Calculated properties

PBEsol+D3(BJ) run on Bi2Te2Se, sheet finished: electron band mass = 0.09 m_0
GLLB-SC run on PbSi₅C₆ (space group Cm, #8) finished: electron band mass = 0.33 m_0
r²SCAN run on GeSiO₄ (space group Pmma, #51) finished: electron band mass = 0.53 m_0
rev-vdW-DF2 run on h-BN, -2% uniaxial strain along [11-20] finished: electron band mass = 0.52 m_0
GGA-PBE run on Ge₃SnO₈ (space group C2/m, #12) finished: electron band mass = 0.19 m_0
r²SCAN run on Al₈As₇Sb (space group Pm, #6) (remark: doubtful) finished: electron band mass = 0.30 m_0
PBE+D3(BJ) run on NaCl-type AgCl, +2.4% biaxial strain in the (111) plane, other dimensions held finished: electron band mass = 0.27 m_0; vs experiment: unstrained AgCl (Fm-3m): electron mass 0.3988 m_e (cyclotron resonance)
LAK run on MgSn₃O₄, 2D slab finished: electron band mass = 1.48 m_0
LDA run on NiPS3 (space group C2/m), +2.25% shear strain between [100] and [010] (remark: doubtful: the gap is so narrow that the bands may be inverted) finished: electron band mass = 1.08 m_0
GGA-PBE run on Si₇Ge (space group P4̄3m, #215) finished: electron band mass = 0.29 m_0
optB88-vdW run on Mg₄ZrN₄ (space group P4̄3m, #215), +0.5% biaxial strain in the (001) plane finished: electron band mass = 0.36 m_0
r²SCAN+rVV10 run on hexagonal LiZnSb (space group P63mc), at 3 GPa finished: electron band mass = 0.32 m_0
optB88-vdW run on Sr₂TiSnO₆ (space group I4/m, #87) finished: electron band mass = 0.55 m_0
GGA-PBE run on Zr2TiSiO8 (space group I-4m2) finished: electron band mass = 1.61 m_0
GGA-PBEsol run on CsRbBr₂ (space group P4/mmm, #123), on the lattice of CsRbCl2 finished: electron band mass = 0.36 m_0
TPSS run on HfSiC₂ (space group R3m, #160) (remark: doubtful) finished: electron band mass = 0.44 m_0